formula	symmetry	system	functional	remark	volume V calculated within the local density approximation (LDA) [Å³/atom]	LDA-calculated formation enthalpy ΔH_f at 0 K [eV/atom]	expt.
CTiV₃	Pnma, no. 62	compare: elements	LDA	-	11.42	-0.334	-
Ni₃Si₄	R3̄m, no. 166	compare: mixture	LDA	-	12.40	-0.503	-
NaTa3N5	Cmcm	compare: mixture	LDA	-	11.37	-1.275	volume = 11.69 Å³/atom (diffraction)
Zr3SiO8	I-42m	compare: elements	LDA	-	10.36	-3.639	-
HLi₂Pd₂	P4/mmm, no. 123	compare: elements	LDA	-	10.85	-0.463	-
Al₄CoPr₂Si₂	I4/mmm, no. 139	compare: mixture	LDA	4f levels left out	18.36	-0.628	-
CuSb₃Sn₂	Cc, no. 9	compare: mixture	LDA	-	30.28	0.070	-